Computed values

| compound | symmetry | system | observed | theory | result |
|---|---|---|---|---|---|
| MnV | Pm-3m | - | volume = 12.19 Å³/atom (diffraction) | DFT (r2SCAN) | volume 11.6 Å³/atom |
| PbFCl-type calcium hydride bromide | - | +2% (001) biaxial strain, out-of-plane dimension fixed | - | PBE+D3(BJ) | strain-induced change in total energy 4.773 meV per atom; avg. in-plane stress (+ = tension) 1.924 GPa |
| tetragonal La₂ReO₅ | P4/n, tetragonal | - | - | MACE-MPA-0 (machine-learned potential) | enthalpy of formation -2.99 eV per atom |
| tetragonal MoGeSi | I4mm, tetragonal | - | - | MACE-MPA-0 (machine-learned potential) | bulk elastic modulus 189 GPa |
| wurtzite cadmium telluride | - | -1% biaxial strain parallel to (0001) | unstrained CdTe (F-43m): hole mass = 0.63 m_e | DFT-PBEsol | harmonic mean of the directional hole effective masses 0.168 m_0; strain-induced change in total energy 1.629 meV per atom; avg. in-plane stress (+ = tension) -0.759 GPa |
| monoclinic CaHfPd₄P₄ | C2/m, monoclinic | -1% [010] uniaxial strain | - | DFT-PBE | electronic density of states near the Fermi level (within about 0.2 eV) 0.305 states/eV per atom; strain-induced change in total energy 0.644 meV per atom; stress along the uniaxial loading direction (positive for tension) -1.226 GPa |
| orthorhombic Au₂CuInSn₄ | Pmn2₁, orthorhombic | at p = 0.5 GPa | - | DFT (r2SCAN) | a-axis length 4.453 Å; unit-cell edge length b 10.83 Å; c-axis length 7.758 Å; density 9.292 g/cm^3; mean distance to the closest neighbouring atom 2.744 Å |
| hexagonal ScRuP | P6̄2m, hexagonal | -1% biaxial strain parallel to (0001) | - | DFT (LDA) | electronic density of states near the Fermi level (within about 0.2 eV) 0.334 states/eV per atom |